{"compound": "SnGeS2", "system": "sheet, on the lattice of SnGeSe2", "method": "HSE06@PBE", "computed band gap [eV]": 2.14}
{"compound": "Ge5N8Si", "space_group": "I-4", "method": "rev-vdW-DF2", "computed band gap [eV]": 1.92}
{"compound": "Ga2Al2AsP3", "space_group": "Fmm2", "method": "HSE06@PBE", "computed band gap [eV]": 2.09}
{"compound": "CeF6Tl3", "space_group": "Fm-3m", "system": "at 1 GPa", "method": "DFT-PBEsol", "computed band gap [eV]": 0.00}
{"compound": "Sr2ZrPbO6", "space_group": "Pmm2", "method": "DFT-PBE", "computed band gap [eV]": 1.07}
{"compound": "Al2As3Ga", "space_group": "Imm2", "system": "at 6 GPa", "method": "HSE06@PBE", "computed band gap [eV]": 1.95}
{"compound": "CdMgO4Zn2", "space_group": "P3m1", "method": "DFT (LDA)", "computed band gap [eV]": 0.57}
{"compound": "Au4Hf3", "space_group": "R-3", "method": "DFT-PBEsol", "computed band gap [eV]": 0.00}
{"compound": "Mg4Se3S", "space_group": "P-43m", "method": "DFT-HSE06", "computed band gap [eV]": 3.74}
{"compound": "MgN2Si", "space_group": "P3m1", "method": "DFT-r2SCAN", "computed band gap [eV]": 2.02, "experiment": "MgN2Si (Pna21): band gap = 5.6 eV (X-ray emission and absorption)"}
{"compound": "6H-SiC", "space_group": "P63mc", "system": "started as P63mc", "method": "GW (G0W0@PBE)", "computed band gap [eV]": 2.86, "experiment": "band gap = 3.0 eV (6H, UV-Vis-NIR transmission)"}
{"compound": "GeSi7", "space_group": "Amm2", "system": "at 3 GPa", "method": "DFT-PBE", "computed band gap [eV]": 0.44}